Calculated properties

| Compound | Symmetry | Case | Functional | Computed smallest direct gap [eV] | experimental value |
|---|---|---|---|---|---|
| PbO | #198 | constrained to the SnO lattice | SCAN | 2.370 | unstrained PbO (P4/nmm): smallest direct gap = 2.84 eV (300 K, optical absorption) |